As measured, ZnNi (Pm-3m) has a volume of 12.30 Å³/atom (diffraction).
Task: estimate the GGA-PBEsol result for beta-ZnNi (Pm-3m, #221).
Answer: mean atomic volume 11.5 Å³/atom

In the lab, unstrained PbZrO3 (Amm2) shows a volume of 14.36 Å³/atom (diffraction).
Q: What does GGA-PBE give for lead zirconium oxide (Amm2, #38) (-1% equibiaxial strain in (001))?
A: The mean atomic volume is 14.8 Å³/atom.

Task: estimate the r²SCAN result for Si4GeSn3 (Cm).
Answer: DOS within ~0.2 eV of E_F 0.086 states/eV per atom

Q: What does SevenNet-0 (machine-learned potential) give for CuAu-ordered Ga2PAs (in the Al2PAs lattice)?
A: The K_0 is 68 GPa.

Task: estimate the GGA-PBEsol result for In7N2P3As2 (Cm, #8) (-0.5% equibiaxial strain in (010)).
Answer: energy difference ΔE with respect to the unstrained lattice 0.534 meV atom⁻¹ and average in-plane stress (tensile positive) -0.700 GPa

Experiment gives ZnSe (zinc blende, F-43m) a highest zone-centre phonon of 205 cm⁻¹ (powder, 300 K, Raman scattering).
Task: estimate the GGA-PBEsol result for wurtzite zinc(II) selenide (remark: without LO-TO splitting).
Answer: highest Γ-point phonon frequency 213 1/cm

As measured, Ag (Fm-3m) has a volume of 17.06 Å³/atom (diffraction).
Task: estimate the rev-vdW-DF2 result for fcc elemental silver.
Answer: mean atomic volume 17.5 Å³/atom

Q: What does PET-OMat-S (machine-learned potential) give for Sn2NiFe (P6/mmm, #191)?
A: The lowest optical phonon frequency at Γ (imaginary shown as negative) is 60.45 1/cm.

Q: What does r²SCAN give for AlB2N3 (P63mc, #186) (-0.5% equibiaxial strain in (0001))?
A: The calculated lowest direct bandgap is 5.536 eV.

Task: estimate the GGA-PBEsol result for GeSi6 (R3m) (-1% biaxial strain in the (0001) plane).
Answer: mean atomic volume 20.1 Å³/atom

Task: estimate the DFT-LDA result for Zn3Au3Si2 (Pmmm) (at 8 GPa).
Answer: mean atomic volume 14.4 Å³/atom

As measured, SrTiO3 (Pm-3m) has a band gap of 3.26 eV (an indirect gap, at a low temperature, by optical absorption, on a single crystal).
Task: estimate the B3LYP result for cubic perovskite strontium titanium oxide.
Answer: calculated band-gap energy 3.49 eV